{"compound": "As₂Ge", "space_group": "Pbam", "system": "freestanding sheet, 2-layer stack", "method": "r2SCAN+D3(BJ)", "calculated energy gap [eV]": 1.12, "experiment": "bulk As2Ge (Pbam): band gap 1.06 eV"}
{"compound": "Cu₅Mo", "space_group": "P4/mmm", "system": "(110) face, 3.6-Å-thick slab", "method": "HSE12s", "calculated energy gap [eV]": 0.00}
{"compound": "Pb5S3Te2", "space_group": "R-3m", "system": "(010) surface, 6.5 Å film", "method": "HSE06", "calculated energy gap [eV]": 0.24}
{"compound": "CsCuS", "space_group": "Cmcm", "system": "(100) surface, 10.5 Å film", "method": "HSE06", "calculated energy gap [eV]": 1.92}
{"compound": "wurtzite CSi", "method": "HSE06", "calculated energy gap [eV]": 3.18, "experiment": "band gap 3.33 eV (optical)"}
{"compound": "AuIn₂Pd", "space_group": "P4/mmm", "system": "(110) face, 9.4-Å-thick slab", "method": "r2SCAN", "calculated energy gap [eV]": 0.00}
{"compound": "MgGa2Te4", "space_group": "R-3m", "method": "rVV10", "calculated energy gap [eV]": 0.00}
{"compound": "β-LiSn", "system": "(001) face, 10.7-Å-thick slab", "method": "r2SCAN", "calculated energy gap [eV]": 0.00, "experiment": "bulk LiSn (P2/m): band gap 0 eV (metallic, no gap)"}
{"compound": "AgPSe", "space_group": "Pnma", "system": "(100) surface, 6.1 Å film", "method": "HSE06", "calculated energy gap [eV]": 0.00}
{"compound": "La₄Mg₃Y", "space_group": "P4/mmm", "method": "HSE06", "calculated energy gap [eV]": 0.00}
{"compound": "RuSn8", "space_group": "P-62m", "method": "HSE06", "calculated energy gap [eV]": 0.00}
{"compound": "BaF₅Y", "space_group": "Immm", "method": "r2SCAN50", "calculated energy gap [eV]": 11.86}
{"compound": "W2S3Se", "space_group": "P2/m", "method": "HSE06+D3(BJ)", "calculated energy gap [eV]": 1.47}
{"compound": "double perovskite Ba₂CdO₆Te", "method": "HSE06", "calculated energy gap [eV]": 2.96, "experiment": "Ba2CdO6Te (I4/m): band gap 3.3 eV (powder, diffuse reflectance)"}
{"compound": "AuOP₂Y₂", "space_group": "C2/m", "system": "(110) face, 3.8-Å-thick slab", "method": "HSE06", "calculated energy gap [eV]": 1.50}
{"compound": "Cd₃S₃Se₂Zn₂", "space_group": "Imm2", "system": "(100) face, 4.0-Å-thick slab", "method": "r2SCAN", "calculated energy gap [eV]": 2.39}
{"compound": "Hf₂RuTi", "space_group": "P4/mmm", "method": "BEEF-vdW", "calculated energy gap [eV]": 0.00}
{"compound": "Cu₃Ni₂Ru₂", "space_group": "R3m", "system": "(112̄0) face, 3.9-Å-thick slab", "method": "HSE06", "calculated energy gap [eV]": 0.00}
{"compound": "InP", "space_group": "P4₂/mnm", "system": "(001) face, 6.2-Å-thick slab", "method": "HISS", "calculated energy gap [eV]": 1.39, "experiment": "InP (phase not stated): band gap 1.35 eV (direct, unstrained)"}
{"compound": "KZnScCl6", "space_group": "C2", "method": "HSE06", "calculated energy gap [eV]": 5.31}
{"compound": "ScRhCu2", "space_group": "I4/mmm", "system": "(100) surface, 3.7 Å film", "method": "r2SCAN", "calculated energy gap [eV]": 0.00}
{"compound": "O₆Ti₂W", "space_group": "P3̄1m", "system": "(101̄0) face, 17.2-Å-thick slab", "method": "HSE06", "calculated energy gap [eV]": 0.00}
{"compound": "FePt2Ni", "system": "(100) film, about 9 Å thick, with Ru for the outermost Fe", "method": "HLE17", "calculated energy gap [eV]": 0.00}
{"compound": "AsS₅Zr₄", "space_group": "C2/m", "method": "HSE12s", "calculated energy gap [eV]": 0.00}